Computed values

tetragonal ZnPt₂ScLa(100) surface (I4̄m2, tetragonal), 4.1-Å-thick slab
functional: DFT-r2SCAN
density of states within about 0.2 eV of the Fermi energy: 0.768 states/eV per atom

hexagonal Sc₂NS(112̄0) surface (P6₃/mmc, hexagonal), 8.3-Å-thick slab
functional: r2SCAN+D3(BJ)
calculated energy band gap: 0.0 eV

orthorhombic ordered CdSe₀.₅Te₀.₅ (Pmm2, orthorhombic), neutral vacancy on the Te sublattice (VTe) (site 1 of 3), 24-atom host supercell, chemical potentials taken from the elemental phases
functional: DFT (LDA)
formation energy E_f: 2.5 eV

MgZn2Se2Te (Imm2), (100) surface, 8.3 Å film
functional: DFT (LDA)
remark: doubtful: it includes the strain energy of another functional's geometry
surface energy γ: 0.5 J m-2

AgInSe2 (R-3m), Bi substituting for Se, 1 in 26
functional: DFT-r2SCAN
density of states within about 0.4 eV of the Fermi energy: 0.271 states/eV per atom

Hf3Zr7Ga3Sb3 (P-62m), neutral Hf-on-Zr antisite (15-fold site), 32-atom cell, from the pure elements
functional: r2SCAN+D3(BJ)-ATM
formation energy E_f: 0.3 eV

Ag2Cr2SnS6 (C2/m), (010) surface, 10.7 Å film
functional: DFT-r2SCAN
VBM depth below vacuum: 5.8 eV

trigonal Zn₂PbSrO₂S₂ (P3m1, trigonal)
functional: rev-vdW-DF2
average volume per atom: 19 Å³ per atom

tetragonal Ni₂PtPdGe₂ (P4mm, tetragonal), Ga-on-Ge substitution (GaGe) (next to 4 Ni, 1 Pd and 4 Pt), on 1 of 8 sublattice sites
functional: DFT-PBEsol
density of states within about 0.4 eV of the Fermi energy: 0.220 states/eV per atom

tetragonal In₂CuAgSe₄ (I4̄2m, tetragonal), S-on-Se substitution (SSe), on 1 of 16 sublattice sites
functional: r2SCANh
calculated largest gap near EF: 0.609 eV
calculated E_gap (HOMO-LUMO): 0.609 eV
measured: In2CuAgSe4 (alloy, I-42d): band gap 1.14 eV (film, optical absorption)

monoclinic VLuO₄ (C2/c, monoclinic), Y-on-vanadium substitution (Y(V)), on 1 of 4 sublattice sites
functional: vdW-DF-C09
net magnetic moment of the simulation cell (spin only): 2 Bohr magnetons
largest atomic spin magnetic moment: 0.575 Bohr magnetons

La5GaAl2 (I4/mcm), neutral Al vacancy, 32-atom cell
functional: SOGGA
density of states within about 0.4 eV of the Fermi energy: 1.187 states/eV per atom